Nb2WO8 in Cmmm by PET-OMat-S (machine-learned potential) → volume 12.4 Å³/atom
NaFe4Sb12 in Im-3, neutral vacancy on the iron sublattice, 34-atom cell, from the pure elements by SevenNet-l3i5 (machine-learned potential) → formation energy 0.80 eV
RbInBr4 in P21/c by r2SCAN+D3(BJ) (remark: doubtful: it includes the strain energy of another functional's geometry) → formation energy -1.52 eV/atom
Al5GaAs3I3 in Cm by rVV10 → density 3.839 g/cm³, mean distance to the nearest neighbour 2.573 Å, lattice constant a 16.41 Å, lattice constant b 4.060 Å, lattice constant c 10.91 Å, β of the conventional cell 105.4 °
Sr2TiSnO6 (100) surface in I4/m, 11.2 Å film by r²SCAN → electron affinity 3.37 eV
W2Mo2S5Se3 in Pm by PBE+D3(BJ) → formation energy -0.84 eV/atom
anti-K2NiF4-type Ca4P2O (100) surface, 9.0 Å film by PBE+D3(BJ) → electron affinity 1.96 eV
L12 ScIn3 in Pm-3m by PBEsol → formation energy -0.39 eV/atom
PdPtTe2 in R3m, substitutional bismuth on the tellurium site (next to 3 Pd), 1 in 14 by SevenNet-0 (machine-learned potential) (remark: doubtful: it includes the strain energy of another functional's geometry) → substitution energy 0.22 eV
ZrSiC2 in P3m1 by WC → calculated band gap 0.67 eV
LiMnRhO4 in Imma, neutral antisite manganese on the rhodium sublattice, 28-atom cell by PBEsol → mean outward shift of the defect site's first shell of neighbours -0.100 Å, largest shift of a host atom 0.116 Å
GaSe in P-6m2 by HSE06@PBE → calculated band gap 1.49 eV; vs experiment: band gap 2.03 eV (300 K, quoted from Bube 1960)
zinc-blende CdO (110) surface, 10.9 Å film by PBEsol → electron affinity 5.29 eV
LuF3 in P-3c1 by PBE → lattice constant a 6.678 Å, lattice constant c 6.847 Å
Ge2SSe in P21/m by GLLB-SC → hole mass (harmonic mean over directions) 0.525 m_e
Zr2VN3 (10-10) surface in P-3m1, 10.9 Å film by PET-OMAD-S (machine-learned potential) → surface energy 2.47 J/m2
MgZn2O3 in Cm, substitutional yttrium on the magnesium site (site 1 of 2), 1 in 6 by PBEsol → lattice constant a 11.79 Å, lattice constant b 3.310 Å, lattice constant c 7.684 Å, mean distance from the doped site to its 4 nearest neighbours 2.137 Å, change in volume per atom 2.982 %
In3PAsSb in P3m1 by PBEsol → lowest optical phonon at the zone centre (negative if imaginary) 32.44 cm⁻¹
HfPtSe2Te2, nanosheet by rev-vdW-DF2 (remark: doubtful: the cells may differ in a second way, such as a distortion that only some of them made, so their differences needn't come from the stated change) → electron affinity 4.60 eV
Ti2SSe2Te in P-3m1 by PBE+D3(BJ) → density of states within about 0.4 eV of the Fermi level 0.608 states/eV per atom
SrPtGe3 in I4mm by LDA → density of states within about 0.2 eV of the Fermi level 0.320 states/eV per atom
PtNiSi2 in Pmc21, neutral platinum self-interstitial, 32-atom cell by AM05 → density of states within about 0.4 eV of the Fermi level 0.263 states/eV per atom
SnGeSe4 in P2/m by PBE+D3(BJ) → volume 23.7 Å³/atom
TiSn2Se6 in P-3m1, neutral lithium in an interstitial position, 36-atom cell, from the pure elements by vdW-DF-cx (remark: doubtful: it includes the strain energy of another functional's geometry) → formation energy -1.66 eV